formula  symmetry  system  expt.  method  remark  result
SmAgPb  P6_3mc, No. 186  -  -  PBEsol  -  volume 25 Å³ per atom
Ga2MnWO8  Cmmm, No. 65  neutral interstitial H atom, relative to the pure elements, supercell of 24 atoms  -  r2SCAN+rVV10  doubtful: it includes the strain energy of another functional's geometry  formation energy -0.8 eV
Pt6PdNi8  C2/m  neutral Ni vacancy (site 1 of 3), 30-atom cell, from the pure elements  -  r2SCAN  -  formation energy 1.3 eV
V5RuSi2  P-4m2, No. 115  neutral Ru vacancy defect, relative to the pure elements, supercell of 32 atoms  -  r2SCAN+rVV10  -  formation energy 4.0 eV
In4GaP4As  Imm2  -  -  PBEsol  -  bulk modulus 67 GPa
Au2Zn2In(100) slab  P4/mbm, No. 127  d_slab = 11.7 Å  -  HISS+SOC  doubtful: the k-mesh, or the interpolation on it, may be too coarse  density of states within about 0.2 eV of the Fermi level 0.320 states/eV per atom
Li2BaSiTe4  I-42m, No. 121  neutral antisite Si on the Li sublattice, relative to the pure elements, supercell of 32 atoms  -  LDA  doubtful: it includes the strain energy of another functional's geometry  formation energy 3.4 eV
Cs2NaWF6  Fm-3m, No. 225  Ba-on-Cs substitution, 1/6 substitution  -  PBEsol  -  substitution energy -0.4 eV
Ti5Mo(110) slab  P-1, No. 2  d_slab = 7.9 Å  -  r2SCAN+SOC  -  density of states within about 0.2 eV of the Fermi level 1.479 states/eV per atom
ZrSe2Br2  P-1  sheet, 1 layer  -  r2SCAN  doubtful: it includes the strain energy of another functional's geometry  formation energy -1.4 eV per atom
D022 TiAl3  I4/mmm  Zr substituting for Al (site 1 of 2), 1 in 27  -  LDA  -  density of states within about 0.4 eV of the Fermi level 0.494 states/eV per atom
La4Pt3Zn  Pmm2, No. 25  neutral La vacancy defect (next to 3 Pt and 4 Zn), relative to the pure elements, supercell of 32 atoms  -  SOGGA  doubtful: it includes the strain energy of another functional's geometry  formation energy 2.9 eV
Y2ZnAl3  Fmmm  neutral Zn vacancy, 36-atom cell  -  AM05  -  density of states within about 0.4 eV of the Fermi level 0.542 states/eV per atom
InB4N4P  R3m, No. 160  -  -  r2SCAN  -  lattice constant a 2.876 Å; lattice constant c 36.78 Å
Au4In2SnSb  I4/mmm, No. 139  Pb-on-Sn substitution, 1/4 substitution  -  MACE-MPA-0 (machine-learned potential)  -  substitution energy 0.2 eV
AgAl5  P3m1, No. 156  -  -  r2SCAN  -  density of states within about 0.4 eV of the Fermi level 0.343 states/eV per atom
AuCuSi2  P2/m, No. 10  neutral antisite Au on the Si sublattice, 32 atoms per supercell  -  PBEsol  -  mean outward shift of the defect site's first shell of neighbours 0.114 Å; largest shift of a host atom 0.337 Å
InCu5Ga2  I4/mmm, No. 139  -  -  PBEsol  -  formation energy 0.0 eV per atom
CaAuAl  P31m, No. 157  neutral Ca vacancy defect, relative to the pure elements, supercell of 27 atoms  -  LDA  doubtful: it includes the strain energy of another functional's geometry  formation energy 3.2 eV
ZrTiPd2Si4  Pm, No. 6  Ge-on-Si substitution (site 4 of 4), doped with 25% germanium  -  r2SCAN  -  lattice constant a 4.906 Å; lattice constant b 3.703 Å; lattice constant c 7.079 Å; mean distance from the doped site to its 9 nearest neighbours 2.742 Å; change in volume per atom 2.568 %
NbW2S3Se3  P3m1  V substituting for Nb, 1 in 4  -  PBEsol+DMFT  -  largest lasting moment of a d shell in the paramagnet 0.849 μB; largest instantaneous moment of a d shell 1.949 μB
CoNiCuAl2  P3m1, No. 156  neutral Cu vacancy defect, relative to the pure elements, supercell of 30 atoms  -  r2SCAN+rVV10  doubtful: it includes the strain energy of another functional's geometry  formation energy 1.9 eV
AgCu2AuSn2  Cmcm  (010) surface, 6.3 Å film  -  HSE06  -  computed band gap 0.0 eV
MgRh2PtB  P4/mmm, No. 123  neutral Rh vacancy defect, 30 atoms per supercell  -  r2SCAN  -  mean outward shift of the defect site's first shell of neighbours -0.317 Å; largest shift of a host atom 0.317 Å
D024 TiPt3  P63/mmc  (0001) surface, 11.2 Å film  TiPt3 (Pm-3m): work function 5.02 eV (single crystal, (111) face, ultraviolet photoelectron spectroscopy)  r2SCAN+D3(BJ)-ATM+SOC  -  work function 5.3 eV
Sc2PdCu2(101) slab  P4/mbm, No. 127  d_slab = 12.3 Å  -  PBEsol  -  work function 3.3 eV
RhPtAg  P4/nmm, No. 129  Ni-on-Pt substitution, doped with 12.5% nickel  -  WC  -  density of states within about 0.4 eV of the Fermi level 1.003 states/eV per atom
Rb2VCl5Br  I4mm, No. 107  Ta-on-vanadium substitution, 1/4 substitution  -  r2SCAN  doubtful: the run may have ended in a false, metastable or unconverged electronic or spin state  substitution energy -2.2 eV
Ti2ZnN  P63/mmc  Bi substituting for Ti, 25% Bi  -  r2SCAN+SOC  -  density of states within about 0.4 eV of the Fermi level 0.440 states/eV per atom
wolframite-type InVO4  P2/c  Be substituting for In, 1 in 4  -  PBEsol  -  substitution energy 0.2 eV
Tl2PtCl5Br(100) slab  I4mm, No. 107  d_slab = 13.8 Å  -  r2SCAN  -  surface energy 0.1 J/m²
ZnVO3(010) slab  Cmcm, No. 63  d_slab = 20.3 Å  -  PBEsol  -  largest spin moment on one atom 0.773 μB